Compound; Symmetry; System; Theory; Remark; Result; experiment
Mg2HgZnO4; P4/mmm; +1.5% biaxial strain in the (100) plane, other dimensions held; PBEsol; -; "D(E) averaged from about 0.2 eV below to about 0.2 eV above EF 0.103 states/eV per atom; energy relative to the unstrained structure 4.098 meV per atom; average in-plane normal stress (+ tensile, − compressive) 4.410 GPa"; -
In2GaAlP4; P3m1; -; PBEsol; -; calculated band gap 0.70 eV; Al0.25Ga0.25In0.5P (alloy, F-43m): band gap 2.25 eV (disordered alloy, at direct-indirect crossover composition)
HfZrNb2O8; Cm; -; PBE; -; calculated band gap 0.00 eV; -
HfTi3O8; C2/m; +3% biaxial strain in the (100) plane; PBEsol; -; "cell parameter a 8.936 Å; lattice constant b 6.226 Å; c lattice constant 4.806 Å; crystallographic density Dx 5.590 g/cm³; mean NN distance 1.986 Å; smallest first-neighbour distance of hafnium 2.080 Å"; -
GeZr3O8; C222; -; PBE; -; B0 169 GPa; -
scandium oxide; R-3c; +1% uniaxial strain along [0001]; PBEsol; -; "cell parameter a 5.309 Å; c lattice constant 14.30 Å; crystallographic density Dx 3.937 g/cm³; mean NN distance 2.061 Å; smallest first-neighbour distance of scandium 2.061 Å; longest Sc bond length in the first coordination shell 2.192 Å"; unstrained Sc2O3 (Ia-3): density 3.864 g/cm³ (powder, given as specific gravity)
CoFe; P-3m1; -1% biaxial strain in the (10-10) plane; PBEsol; doubtful; net spin moment 0.00 Bohr magnetons per atom; unstrained CoFe (ordered CsCl type, Pm-3m): saturation moment per atom 2.5 μB (298 K, atomically ordered, approximate value)
SrMgBr4; P4/mmm; -; RPBE; -; conduction-band effective mass 0.34 mₑ; -
CdSnO2; P4mm; -; HSE06@PBE; -; calculated direct band gap 1.508 eV; -
CdZn3S4; P3m1; +1.2% uniaxial strain along [1-100]; HSE06@PBE; -; calculated band gap 2.66 eV; Cd0.25Zn0.75S (alloy, P63mc): band gap 3.2 eV (film, optical absorption)
FePdAgIn; F-43m; at 8 GPa; LAK; -; net spin moment 0.82 Bohr magnetons per atom; -
tetragonal zirconia; -; +3.6% biaxial strain in the (001) plane; SevenNet-l3i5 (machine-learned potential); -; minimum optical phonon frequency ω_min at the Γ point (imaginary modes negative) -89.67 cm^-1; -